Computed values

When Pb5Se5Te (C2/m) is calculated with GFN1-xTB (tight binding) (remark: without LO-TO splitting), the top optical phonon is 175 cm⁻¹.

We ran SevenNet-0 (machine-learned potential) on Ni7PtMnFe3 (Pmmm, orthorhombic) (remark: without LO-TO splitting) and found that its top optical phonon is 272 cm⁻¹.

We ran EAM (force field) on FePt6Au (P4/mmm) (remark: without LO-TO splitting) and found that its top optical phonon is 195 cm⁻¹.

We ran PET-MAD-S 1.6+D3(BJ) (machine-learned potential) on TiAg2Cl6 (R-3, rhombohedral) (remark: without LO-TO splitting) and found that its top optical phonon is 318 cm⁻¹.

When Co2NbMoSi4 (P-4m2, tetragonal) is calculated with SevenNet-0 (machine-learned potential) (remark: without LO-TO splitting), the top optical phonon is 375 cm⁻¹.

When Ir3PdCa2Ge2P2 (C2, monoclinic) is calculated with PET-OMat-S (machine-learned potential) (remark: without LO-TO splitting), the top optical phonon is 368 cm⁻¹.

We ran PBEsol on Y3Ir3Sn (Cmcm) (remark: without LO-TO splitting) and found that its top optical phonon is 204 cm⁻¹.

When Sr2ZnAg4Ga3 (P-4m2) is calculated with PET-OMAD-S (machine-learned potential) (remark: without LO-TO splitting), the top optical phonon is 184 cm⁻¹.

When Ge3Sn3Se5Te (C2/m, monoclinic) is calculated with PET-OMAD-S (machine-learned potential) (remark: without LO-TO splitting), the top optical phonon is 155 cm⁻¹.

When PbTa5 (Cmmm, orthorhombic) is calculated with PET-MAD-S 1.6 (machine-learned potential) (remark: without LO-TO splitting), the top optical phonon is 185 cm⁻¹.

We ran Stillinger-Weber (force field) on Zn2Hg3Te5 (Cm, monoclinic) (remark: without LO-TO splitting) and found that its top optical phonon is 263 cm⁻¹.

When NiMo4Cr (P3m1, trigonal) is calculated with SevenNet-0 (machine-learned potential) (remark: without LO-TO splitting), the top optical phonon is 263 cm⁻¹.

We ran rVV10 on C8H10N2O3 (Cc, monoclinic) (at 8 GPa) (remark: doubtful: the cell isn't fully relaxed; without LO-TO splitting) and found that its top optical phonon is 3283 cm⁻¹.

When InMnZr2 (P4/mmm, tetragonal) is calculated with PBEsol (remark: without LO-TO splitting), the top optical phonon is 215 cm⁻¹.

We ran SevenNet-l3i5 (machine-learned potential) on Al2CuRh4Cr (P4/mmm, tetragonal) (remark: without LO-TO splitting) and found that its top optical phonon is 360 cm⁻¹.

We ran HSEsol on PbAu5Ge (P4/mmm, tetragonal) (remark: without LO-TO splitting) and found that its top optical phonon is 175 cm⁻¹.

We ran r2SCAN on ZnCu2Hf (P4/mmm, tetragonal) (on the lattice of TiCu2Zn) (remark: without LO-TO splitting) and found that its top optical phonon is 242 cm⁻¹.

When ZrSiS (P4/nmm, tetragonal) (-2% biaxial strain in the (110) plane) is calculated with PBEsol (remark: without LO-TO splitting), the top optical phonon is 413 cm⁻¹. In the lab, unstrained ZrSiS (tetragonal PbFCl-type, P4/nmm) shows a highest zone-centre phonon of 347 cm⁻¹ (single crystal, 300 K, Raman spectroscopy).

When La6InSe8 (Fm-3m) is calculated with r2SCAN (remark: without LO-TO splitting), the top optical phonon is 178 cm⁻¹.

We ran SevenNet-l3i5 (machine-learned potential) on WTa7 (R-3m, rhombohedral) (remark: without LO-TO splitting) and found that its top optical phonon is 167 cm⁻¹.

We ran PBEsol on PbPd2Lu2Li2Si (R3m, rhombohedral) (remark: without LO-TO splitting) and found that its top optical phonon is 391 cm⁻¹.

When CsLaSn2O6 (P4/mmm) is calculated with SevenNet-0 (machine-learned potential) (remark: without LO-TO splitting), the top optical phonon is 607 cm⁻¹.

When PdFe5 (P-3m1, trigonal) is calculated with PBEsol (remark: without LO-TO splitting), the top optical phonon is 314 cm⁻¹.

We ran PET-MAD-S 1.6 (machine-learned potential) on K2TeCl4Br2 (I4/mmm, tetragonal) (remark: without LO-TO splitting) and found that its top optical phonon is 281 cm⁻¹.

We ran PBEsol on Ni6NbGe6 (P6/mmm, hexagonal) (remark: without LO-TO splitting) and found that its top optical phonon is 361 cm⁻¹.

We ran MACE-MPA-0 (machine-learned potential) on CuRhSrGe2 (I-4m2, tetragonal) (remark: without LO-TO splitting) and found that its top optical phonon is 189 cm⁻¹.

When Au2Hf (I4/mmm, tetragonal) (at 6 GPa) is calculated with SevenNet-l3i5 (machine-learned potential) (remark: without LO-TO splitting), the top optical phonon is 141 cm⁻¹.

When PuSi (Fm-3m) is calculated with HISS (remark: not the ground state; doubtful; without LO-TO splitting), the top optical phonon is 250 cm⁻¹.

We ran PET-OMat-S (machine-learned potential) on RhLi2Na2O4 (C2/m, monoclinic) (remark: without LO-TO splitting) and found that its top optical phonon is 591 cm⁻¹.

When SnCo4U (F-43m, cubic) is calculated with r2SCAN (remark: without LO-TO splitting), the top optical phonon is 347 cm⁻¹.

When Ni3PdZr3As4 (Pm, monoclinic) is calculated with PET-OMat-S (machine-learned potential) (remark: without LO-TO splitting), the top optical phonon is 277 cm⁻¹.

When Pb2Y (I4_1/amd, tetragonal) is calculated with PBEsol (remark: without LO-TO splitting), the top optical phonon is 122 cm⁻¹.